First-principles data

1. Al2PAs (Pmc21), at 6 GPa: DFT (r2SCAN) volume per atom 20.3 Å³/atom
2. rhombohedral Sb2Se2Te (R3m), +1.2% uniaxial strain parallel to [1-100]: rVV10 volume per atom 30.2 Å³/atom [experiment: unstrained Sb2Se2Te (R3m): volume 28.79 Å³/atom (diffraction)]
3. β-Ga2O3, biaxially strained by -1.5% in the (001) plane: PET-OMAD-S (machine-learned potential) volume per atom 10.4 Å³/atom [experiment: unstrained Ga2O3 (C2/m): volume 10.44 Å³/atom (273 K, diffraction)]
4. tetragonal Hf2NbAu (P4/mmm): DFT (r2SCAN) volume per atom 19.5 Å³/atom
5. hexagonal CaBe3 (P63/mmc): DFT (PBEsol) volume per atom 15.5 Å³/atom
6. CsYSnCl6 (P312), -2.25% biaxial strain in the (0001) plane: DFT (r2SCAN) volume per atom 37.6 Å³/atom
7. tetragonal CaAgYZn (P4mm): DFT (r2SCAN) volume per atom 24.0 Å³/atom
8. AlB4N5 (Imm2), at 12 GPa: WC volume per atom 6.5 Å³/atom
9. orthorhombic SrCuO2, biaxially strained by -3% in the (010) plane: DFT (PBEsol) volume per atom 13.5 Å³/atom
10. monoclinic ordered In0.75Al0.25Sb (Pm): BEEF-vdW volume per atom 35.6 Å³/atom
11. orthorhombic Ca3MgO4 (Cmmm), +0.8% uniaxial strain parallel to [001]: DFT (PBEsol) volume per atom 12.6 Å³/atom
12. orthorhombic Ru2PdPtO8 (Immm): DFT (PBEsol) volume per atom 10.5 Å³/atom
13. orthorhombic Sc3Pt2Al (Immm), biaxially strained by -3% in the (001) plane: DFT-LDA volume per atom 17.4 Å³/atom
14. CrReNi8 (P4/m): DFT-LDA volume per atom 10.5 Å³/atom
15. orthorhombic Cs2KNaOAt2 (Immm): HSE12s+SOC volume per atom 40.3 Å³/atom
16. tetragonal VMo (P4/nmm), (4,4) superlattice: DFT (r2SCAN) volume per atom 14.5 Å³/atom
17. cubic K3TlBr4 (Pm-3m): DFT-LDA volume per atom 32.5 Å³/atom
18. tetragonal VAgGa (P4/nmm): HSE12 volume per atom 15.2 Å³/atom
19. rhombohedral RbKBaSnI6 (R3): SCAN0 volume per atom 49.6 Å³/atom
20. hexagonal Rb3P (P63/mmc): DFT-LDA volume per atom 36.7 Å³/atom
21. tetragonal Ba3Sc2Cu2O5S2 (I4/mmm): hybrid DFT (HSE06) volume per atom 16.7 Å³/atom
22. trigonal LaInSi2 (P-3m1), biaxially strained by -3% in the (11-20) plane: PET-OMAD-S (machine-learned potential) volume per atom 22.2 Å³/atom
23. tetragonal Zr2N (P42/mnm): DFT (PBEsol) volume per atom 15.7 Å³/atom
24. cubic ZrPd2Mg (Fm-3m): hybrid DFT (HSE06) volume per atom 17.3 Å³/atom